Computed values

PbSnSe2, free-standing 2D crystal; r2SCAN+rVV10 (remark: doubtful); ionization energy 5.95 eV
CsK2OsO4(100) [I-4m2], 16.0 Å thick film; r2SCAN+rVV10; ionization energy 3.25 eV
BaSr2CrF8(110) [P-1], 10.6 Å thick film; r2SCAN+rVV10; ionization energy 4.64 eV
MgZn2O3 [Cc], (010) surface, 9.6 Å film; PBEsol; ionization energy 5.63 eV
Ga2GeSe(110) [I-42d], 8.1 Å thick film; HISS; ionization energy 5.37 eV
WSb2S(110) [C2/m], 6.3 Å thick film; r2SCAN+SOC; ionization energy 4.59 eV
Ta4SiSe8(001) [F-43m], 10.3 Å thick film; HSE06; ionization energy 4.78 eV
LiNbO2 (lithium niobite) [R3m], (11-20) face, 10.1 Å thick film; r2SCAN; ionization energy 3.11 eV
ordered PdSe0.5S1.5 [Pc], free-standing 2D crystal, 3-layer slab; HISS; ionization energy 5.95 eV
ordered ZrS1.5Se0.5 [Pmn21], free-standing 2D crystal, 2-layer slab; rVV10 (remark: doubtful); ionization energy 6.22 eV; vs observed: ZrS1.5Se0.5 (alloy, P-3m1): ionisation energy = 6.74 eV ((001) face, photoemission threshold)
InGa2Sb3(110) [Cmc21], 13.0 Å thick film; HSE06; ionization energy 4.89 eV
In4S2Se3Te [Pm], free-standing 2D crystal, 2-layer slab; r2SCAN+D4 (remark: doubtful); ionization energy 6.09 eV
Sr2ZrTiO6(100) [I4/m], 11.2 Å thick film; r2SCAN; ionization energy 6.36 eV
Cu2SiTe3(010) [Cc], 12.5 Å thick film; mBEEF; ionization energy 5.22 eV
Ba3Mg2As4 [C2/m], (010) surface, 6.8 Å film; PBEsol; ionization energy 3.05 eV
BiAsSe3 [R3m], sheet, 3 layers; HSE06; ionization energy 5.81 eV